DFT results

hybrid DFT (HSE06) gives K3In2Br5 in I4/mmm, No. 139 a computed minimum direct band gap of 2.413 eV.

hybrid DFT (HSE06) gives Li5AsO5 in C2/m, No. 12 a computed minimum direct band gap of 5.106 eV.

hybrid DFT (HSE06) predicts that Ba3GeO in Pnma (+1.2% shear strain between [001] and [100]) has a computed minimum direct band gap of 0.704 eV. Experiment gives Ba3GeO (Pnma) an optical gap of 0.58 eV (at an unstated temperature, by diffuse reflectance, on a polycrystal).

mBEEF gives Kr in Fm-3m a computed minimum direct band gap of 7.866 eV. Measurements on Kr (solid, Fm-3m) find a band gap of 11.7 eV.